Compound  Symmetry  Case  Method  Remark  Result  measured
Ir3Te8  R-3, #148  -  r²SCAN  -  total magnetic moment per atom 0.00 Bohr magnetons per atom  -
Ca3CdS4  C2/m, #12  -  GW (G₀W₀@r2SCAN)  -  calculated band gap 4.30 eV  -
Ba–O in Al1Ga34In1N36  -  -  HSE06 momentum matrix elements and transition energies  -  electron radiative capture coefficient 1.41 10⁻¹³ cm³/s  -
VIrSb  F-43m, #216  -  r²SCAN  -  max. atomic moment 1.52 μ_B; spontaneous magnetization 0.00 T; modulus of the electron spin polarization P(EF) 0.0 %; energy gain of the FM state over the most stable alternative spin configuration -42 meV per magnetic atom  -
Zn3AsI3  Cmc21, #36  -  r²SCAN  -  total magnetic moment per atom 0.00 Bohr magnetons per atom  -
TbNiSi2  Cmcm, #63  (110)-oriented surface  RPBE  -  RPBE E_ads(N2, molecular) -0.36 eV  -
BaRh2B2  Fddd  -  r²SCAN  -  total magnetic moment per atom 0.00 Bohr magnetons per atom  -
rhodium sesquioxide  Pbcn, #60  -  r²SCAN  -  E_form -0.89 eV per atom  Rh2O3 (phase not stated): formation enthalpy = -91.5 kcal/mol (298 K)
lithium beryllium silicate  I-4, #82  -  r²SCAN  -  V/N 8.8 Å³ per atom  Li2BeSiO4 (Pc): volume = 8.88 Å³/atom (diffraction)
ordered AgI0.5Cl0.5  R-3m, #166  ion: Ag, by: vacancy, directions: 1  r2SCAN+rVV10 (on a learned potential's structures, which DFT didn't relax again where its forces were small, with any size correction from that potential's own relaxations)  -  Ag vacancy migration barrier 0.19 eV  -
LiSi2N3  Cmc21, #36  -  G0W0 with the Bethe-Salpeter equation (from r2SCAN)  estimated for the indirect exciton, with the direct one at 7.24 eV  calculated optical gap E_opt from G_0W_0 plus the Bethe-Salpeter equation 6.79 eV  band gap = 6.4 eV (powder)
MoB2P4  P3m1, #156  -  r²SCAN  -  total magnetic moment per atom 0.00 Bohr magnetons per atom  -
NaBaSrPt  P3m1, #156  -  r2SCAN+rVV10  -  crystal density 4.37 g/cc; decomposition energy ΔEd (compound minus competing phases) 43 meV atom⁻¹; cohesive energy Ec 3.31 eV per atom; N(EF) 0.61 per eV per atom  -
Ba3S4I2  C2/c  -  r2SCAN+rVV10  -  crystal density 4.45 g/cc; decomposition energy ΔEd (compound minus competing phases) -24 meV atom⁻¹; cohesive energy Ec 4.29 eV per atom  -
Re5Al4Si6  I4, #79  H at an interstitial site (H_{i})  r²SCAN  -  binding energy of an extra hydrogen atom to the host lattice -1.70 eV; relaxation volume Ω_rel of an interstitial hydrogen atom 4.5 Å^3; change in the cell's net magnetic moment due to a single hydrogen interstitial 0.00 μ_B  -
CsAc2Ag5Sn  P-6m2, #187  (0001)-oriented surface  r²SCAN  -  surface energy σ 0.29 J m⁻²  -